| Formula | Symmetry | System | measured | Theory | Remark | Result |
|---|---|---|---|---|---|---|
| GeSiCSn(11-20) slab | No. 160 | slab thickness = 3.8 Å | - | r²SCAN | - | surface energy 0.96 J/m2 |
| Al2SeS | R3m | sheet, 1 layer | - | GGA-PBEsol | doubtful | E_vac − E_VBM 6.04 eV |
| 3R-tantalum(IV) sulfide | - | - | - | LDA (VWN) | - | mean density of states in a window of roughly ±0.2 eV centred on E_F 0.744 states/eV per atom; mean Fermi speed 2.783 10⁵ m/s |
| TaSnSe4 | No. 10 | two-dimensional (2D) nanosheet, 2-layer | - | PBE+D3(BJ) | - | mean density of states in a window of roughly ±0.2 eV centred on E_F 0.401 states/eV per atom |
| Sr6AlGaN6 | No. 174 | - | - | PW91 | - | directionally averaged hole effective mass (harmonic mean) 1.465 m_0 |
| FeC2N2Te2 | C2/m | - | - | HSE06 | - | theoretical E_g 2.09 eV |
| cadmium hafnate | No. 161 | - | - | GGA-PBEsol | - | lattice parameter a 5.524 Å; c-axis length 14.38 Å |
| CaGa4O7 | No. 15 | - | volume = 13.36 Å³/atom (diffraction) | MACE-MPA-0+D3(BJ) (machine-learned potential) | - | mean atomic volume 13.8 Å³ per atom |
| ThSc | No. 123 | - | - | r²SCAN | doubtful | mean density of states in a window of roughly ±0.4 eV centred on E_F 1.224 states/eV per atom |
| gamma-TiCu | P4/nmm | (001) surface, 5.8 Å film | - | r²SCAN | - | surface energy 2.88 J/m2 |
| ZrCuSiP(1 0 0) slab | No. 129 | slab thickness = 5.3 Å | - | WC | - | workfunction 4.48 eV |
| ordered Ca0.25Sr0.75(1 1 1) slab | No. 221 | slab thickness = 13.6 Å | - | SevenNet-l3i5 (machine-learned potential) | - | surface energy 0.11 J/m2 |
| CsRbPdBrCl5 | No. 44 | - | - | GGA-PBEsol | - | mixing enthalpy with respect to F-43m CsRbPdCl6 and F-43m CsRbPdBr6 1.987 meV atom⁻¹ |
| Cs2AgF4(0 0 1) slab | No. 139 | slab thickness = 14.8 Å | - | PET-MAD-S 1.6 (machine-learned potential) | - | surface energy 0.14 J/m2 |
| wurtzite indium(III) phosphide | No. 186 | lead incorporated on the indium sublattice (PbIn), 1 out of 18 | InP (P63mc): band gap = 1.42 eV (nanostructure, 300 K, photoluminescence) | HSE06 | doubtful: the step to a band edge, which was taken from another method's bands, may not hold here | theoretical largest energy gap near the Fermi level 0.534 eV; theoretical E_LUMO − E_HOMO 0.000 eV |
| ordered In0.5Ga0.5N | No. 26 | - | - | GGA-PBE | - | lattice parameter a 3.376 Å; lattice constant b 5.904 Å; c-axis length 5.506 Å; density 6.431 g/cm³; average nearest-neighbor distance ⟨d_NN⟩ 2.021 Å; shortest interatomic contact 1.963 Å |